At the PBEsol level, a sheet of WSe2 (tungsten selenide) shows a calculated electronic band gap of 1.68 eV. At the LDA level, Hf4TlSn2 (Cmmm) (remark: doubtful: it includes the strain energy of another functional's geometry) shows a ΔH_mix relative to Hf4Tl3 (P6/mmm) and Hf4Sn3 (P6/mmm) of -8.145 meV atom⁻¹. At the PBE level, a neutral vacancy on the O sublattice (v_O) (site 3 of 3) in CaV2O6 (calcium vanadium oxide) (C2/m, #12) (27-atom simulation cell) shows a mean outward displacement of first-shell atoms from the defect site of 0.303 Å and a maximum host-atom displacement of 0.305 Å. At the LDA level, a sheet of SnZnS2 (tin zinc sulfide) (R3m, #160) (number of layers: 1) (remark: doubtful) shows a VBM depth below vacuum of 6.22 eV. Experiment gives GeS (Pnma) an electron affinity of 4.11 eV (photoemission ionisation energy minus band gap). According to rev-vdW-DF2, a sheet of α-GeS (2-layer) has an EA of 3.68 eV. According to PBEsol, the (100) facet of Sc3RuC4 (scandium ruthenium carbide) (Immm, #71) (6.6 Å slab) has a workfunction of 3.50 eV. According to WC, the (110) facet of Mg-Au-Cd compound Mg2AuCd (Fm-3m, #225) (7.1 Å slab) has a mean density of states in a window of roughly ±0.2 eV centred on EF of 0.378 states/eV per atom. According to LDA, WTiS4 (tungsten titanium sulfide) (Imma, #74) (remark: doubtful: it includes the strain energy of another functional's geometry) has a formation energy of -1.04 eV per atom. According to PBE, Sn substituting for In in InHF2 (P4/mmm) (1 in 8) has a cell parameter a of 4.266 Å, a lattice parameter c of 3.742 Å, a ⟨d⟩ from the doped site to its 2 NNs of 1.789 Å and a relative change in volume per atom of 1.869 %. At the r²SCAN+D3(BJ) level, a sheet of ZrTiSe3Te (Pm) (1 layer) (remark: doubtful) shows a workfunction of 5.14 eV. At the PBE level, the rock-salt PbSe(001) surface (9.4 Å slab) shows a VBM depth below vacuum of 4.53 eV. According to PBEsol, the YInTeSe(11-20) surface (R3m, #160) (4.2 Å slab) has an EA of 3.36 eV. At the PBE+D3(BJ) level, a sheet of Hf2ZrS6 (hafnium zirconium sulfide) (C2/m, #12) (number of layers: 1) shows an energy of cleavage of 0.39 J m⁻². At the LDA level, Pt5TlSi (platinum thallium silicide) (P4/mmm, #123) (biaxially strained by +2.25% in the ordered crystal's own (001) plane) (remark: doubtful) shows a mean density of states in a window of roughly ±0.4 eV centred on EF of 0.462 states/eV per atom. According to PBEsol, the (010) facet of TiPdSi2 (titanium palladium silicide) (Pmc2_1, #26) (4.8 Å slab) has an average distance from each atom to its closest neighbor of 2.411 Å, a separation of the film's two opposite outermost atomic planes of 3.963 Å and a minimum distance between any two atoms of 2.349 Å. According to PBE, the In3As2Sb(100) surface (Imm2, #44) (8.9 Å slab) has an average distance from each atom to its closest neighbor of 2.697 Å, a separation of the film's two opposite outermost atomic planes of 7.600 Å and a minimum distance between any two atoms of 2.657 Å. According to HSE06, the (010) surface of Cd4SSe3 (Cm) (10.6 Å film) has an EA of 3.98 eV. According to r²SCAN, a neutral vacancy on the Si sublattice (V_Si) (site 1 of 2) in ordered Hf0.5Zr0.5SiO4 (I-4m2, #119) (36-atom supercell, elemental reference states) (remark: doubtful: it includes the strain energy of another functional's geometry) has a formation energy of 15.77 eV. At the LDA (VWN) level, the Ru(10-10) surface (7.0 Å slab) shows a mean density of states in a window of roughly ±0.2 eV centred on EF of 1.415 states/eV per atom. At the optB88-vdW level, the (100) facet of RuB2 (ruthenium boride) (Pmmn, #59) (8.6 Å slab) shows a mean density of states in a window of roughly ±0.2 eV centred on EF of 0.291 states/eV per atom. According to PBEsol, the W3Ge2Si4(110) surface (C2/m, #12) (7.6 Å slab) (remark: doubtful: it includes the strain energy of another functional's geometry) has a surface energy σ of 2.43 J m⁻². At the PBE level, the (010) surface of Cu2InAlO4 (C2/m) (4.6 Å film) shows an average distance from each atom to its closest neighbor of 1.864 Å, a separation of the film's two opposite outermost atomic planes of 3.323 Å and a minimum distance between any two atoms of 1.765 Å. According to LDA, MnNiTi2O6 (manganese nickel titanium oxide) (R3, #146) has a largest on-site spin moment of 4.116 μ_B. According to PBE, a neutral vacancy on the Hf sublattice (V_Hf) in Hf2Ge (hafnium germanide) (I4/mcm, #140) (hafnium-rich, 24 atoms/cell) (remark: doubtful: it includes the strain energy of another functional's geometry) has a formation energy of 3.85 eV. As measured, WSSe (P3m1) has an optical gap of 1.89 eV (film, 1 layer, 4 K, reflectance contrast and photoluminescence). According to PBE+D3(BJ), a sheet of WSSe (Cm, #8) (number of layers: 1) has a calculated electronic band gap of 1.79 eV. According to LDA, the double perovskite MgLa2TiO6(010) surface (11.3 Å slab) (remark: doubtful: it includes the strain energy of another functional's geometry) has a surface energy σ of 1.41 J m⁻². At the r²SCAN+D3(BJ)-ATM level, LaSi2TaO8 (I-4m2, #119) shows a directionally averaged hole effective mass (harmonic mean) of 1.239 m_0, a shear modulus (VRH average) of 73.86 GPa, an E_VRH of 197.5 GPa, an elastic stiffness constant C11 of 371.8 GPa, an elastic stiffness constant C12 of 52.95 GPa and an elastic stiffness constant C13 of 133.1 GPa. At the HSE06 level, the (11-20) facet of KYS2 (potassium yttrium sulfide) (R-3m, #166) (4.1 Å slab) shows an EA of 1.99 eV. At the PBEsol level, a sheet of TlGaSSe (remark: doubtful) shows an EA of 4.90 eV. At the PET-MAD-S 1.6 (machine-learned potential) level, ordered Hf0.4Zr0.2Ti0.4N (I4/mmm, #139) (remark: without LO-TO splitting) shows an ω_max(Γ) of 592 cm⁻¹. According to PBEsol, Sn3Se2Te (P-3m1, #164) has a cell parameter a of 4.281 Å and a lattice parameter c of 10.48 Å. At the r²SCAN level, the (010) surface of Ge5Si (Imm2) (18.2 Å film, hydrogen-capped) shows a distance between the slab's top and bottom atomic planes, not counting H of 15.86 Å and a closest contact distance among atoms other than hydrogen of 2.389 Å.